Computed values

* orthorhombic ordered In$_{0.75}$Al$_{0.25}$P in No. 25, in the In$_3$AlAs$_4$ lattice: M06-SX calculated band gap 1.31 eV [experiment: In0.75Al0.25P (alloy, P63mc): band gap 2.05 eV (nanostructure, 300 K, cathodoluminescence)]
* SrCaLi2HfSe5 in Cm: r2SCAN hole mass (harmonic mean over directions) 0.475 m_e, highest zone-centre vibration of the computed cell 417.9 cm⁻¹, energy of mixing from Sr2Li2HfSe5 and Ca2Li2HfSe5 in the C2/m structure -0.010 meV/atom
* CdP2 in I4122: PET-OMAD-S (machine-learned potential) volume 21.8 Å³ per atom [experiment: CdP2 (Pna21): volume 23.07 Å³/atom (diffraction)]
* cubic IrFe$_3$N in No. 221: rev-vdW-DF2 density of states within about 0.4 eV of the Fermi level 1.097 states/eV per atom, spin polarisation near the Fermi level -21.48 %, largest spin moment on one atom 2.306 μB
* Rh2Ru in Immm: r2SCAN density 12.42 g/cm³, mean distance to the nearest neighbour 2.656 Å, lattice constant a 2.682 Å, lattice constant b 3.796 Å, lattice constant c 8.063 Å, mean distance from the Ru site to its 12 nearest neighbours 2.681 Å
* Mg2YFe2 in I4/mmm: r2SCAN+rVV10 density of states within about 0.2 eV of the Fermi level 0.568 states/eV per atom, spin polarisation near the Fermi level -21.53 %, largest spin moment on one atom 2.457 μB
* AlB2-type MnB$_2$, +0.75% strain applied along the [1$\bar{1}$00] axis: MACE-MPA-0 (machine-learned potential) highest zone-centre vibration of the computed cell 863.8 cm⁻¹, energy relative to the unstrained cell 0.569 meV/atom, uniaxial stress, positive in tension 3.376 GPa
* Au4Zn2Al in I4/mmm: vdW-DF-cx (remark: doubtful: it relaxed to a cell whose proportions differ from the given one's by over 8%) energy of formation -0.18 eV per atom
* tetragonal SiS2 in I-42d, -1.6% biaxial strain in the (001) plane: vdW-DF3-opt1 calculated band gap 2.99 eV
* tetragonal Al$_3$Pt$_2$ in No. 139, in the Ru$_2$Al$_3$ lattice: PBEsol resistivity times mean free path, ρλ (along c) 14.85 10⁻¹⁶ Ω m²
* trigonal ordered Cs$_{0.5}$Na$_{0.5}$CdP in No. 164: mBJ calculated smallest direct gap 1.385 eV
* cubic InNi$_2$ in No. 227: HSE06 lowest optical phonon at the zone centre (negative if imaginary) 84.25 cm⁻¹
* Hf2As2Se in P-3m1: r2SCAN volume 22.8 Å³ per atom
* tetragonal Al$_2$GaPAs$_2$ in No. 119, under biaxial strain of +2.4% in the (001) plane: GFN1-xTB (tight binding) energy relative to the unstrained cell 6.631 meV/atom, mean in-plane stress, positive in tension 1.916 GPa
* tetragonal GaCuNi$_2$ in No. 123: WC density of states within about 0.2 eV of the Fermi level 0.312 states/eV per atom
* orthorhombic WO$_3$ in No. 60, at 6 GPa: M08-SO calculated band gap 6.01 eV [experiment: WO3 (monoclinic) at ambient pressure: band gap 2.6 eV (approximate value)]
* rhombohedral Zn$_2$Zr$_3$La$_2$ in No. 160: PBEsol (remark: doubtful) resistivity from phonons at 300 K (in the basal plane) 133.8 μΩ cm, resistivity from phonons at 300 K (along c) 339.9 μΩ cm, electron-phonon coupling constant λ 0.579, electrons' mean free path at 300 K 2.674 nm
* trigonal Al$_2$NP in No. 156: r2SCAN (remark: without LO-TO splitting) top optical phonon 665 cm⁻¹
* monoclinic Bi$_2$BaO$_4$ in No. 12, at 4.5 GPa: mBEEF calculated smallest direct gap 2.794 eV
* rhombohedral SnCoO$_3$ in No. 148: SevenNet-l3i5 (machine-learned potential) lowest optical phonon at the zone centre (negative if imaginary) 102.6 cm⁻¹
* monoclinic ordered Zr$_{0.5}$Ti$_{0.5}$Se$_2$ in No. 10, under biaxial strain of -1.5% in the (100) plane: vdW-DF2 density of states within about 0.2 eV of the Fermi level 0.140 states/eV per atom, energy relative to the unstrained cell 4.656 meV/atom, mean in-plane stress, positive in tension -1.841 GPa
* L12 Pd$_3$Mn: LDA density of states within about 0.2 eV of the Fermi level 1.118 states/eV per atom, mean Fermi velocity 2.947 10⁵ m/s, spin polarisation near the Fermi level 3.14 %, largest spin moment on one atom 3.837 μB [experiment: Pd3Mn (long-period Cu3Au-type superlattice, I4/mmm): ordered moment 4.1 μB (powder, for Mn, neutron diffraction)]
* monoclinic ordered Sn$_{0.375}$Si$_{0.125}$Ge$_{0.5}$ in No. 8: r2SCAN shortest distance from Ge to its first shell of neighbours 2.472 Å, longest distance from Ge to its first shell of neighbours 2.658 Å
* CdCuAgGeSeS3 in P1: PBEsol shear modulus (Hill average) 21.88 GPa, Young's modulus (Hill average) 59.38 GPa, highest zone-centre vibration of the computed cell 356.6 cm⁻¹, energy of mixing from AgCuCdGeSe4 and AgCuCdGeS4 in the I-4 structure 2.316 meV/atom, Poisson's ratio (Hill average) 0.357, longitudinal speed of sound in a polycrystal 4.378 km/s
* triclinic SnZnCuLiS$_2$Se$_2$ in No. 1: LDA (remark: doubtful: it includes the strain energy of another functional's geometry) energy of formation -0.66 eV per atom
* monoclinic YClBr$_2$ in No. 12, under biaxial strain of +2.25% in the (001) plane: HSE06+D3 lowest optical phonon at the zone centre (negative if imaginary) 36.92 cm⁻¹
* tetragonal Ga$_4$GeSb$_2$Se in No. 121: HSE06 energy of formation -0.27 eV per atom
* orthorhombic CClN in No. 59, at 3 GPa: LDA volume 14.8 Å³ per atom [experiment: CClN (Pmmn) at ambient pressure: volume 21.63 Å³/atom (diffraction)]
* cubic Zn$_3$GeN in No. 221: PET-MAD-S 1.6 (machine-learned potential) energy of formation 0.35 eV per atom
* orthorhombic AlVCdO$_4$ in No. 74: AM05+U net moment 0.29 μB per atom
* cubic Sc$_6$Mg$_2$BO in No. 225: PBEsol (remark: doubtful) electron-phonon coupling constant λ 0.648, electrons' mean free path at 300 K 1.543 nm
* orthorhombic BaN$_6$ in No. 70: PBEsol bulk modulus 33 GPa [experiment: BaN6 (P21/m): bulk modulus 42 GPa]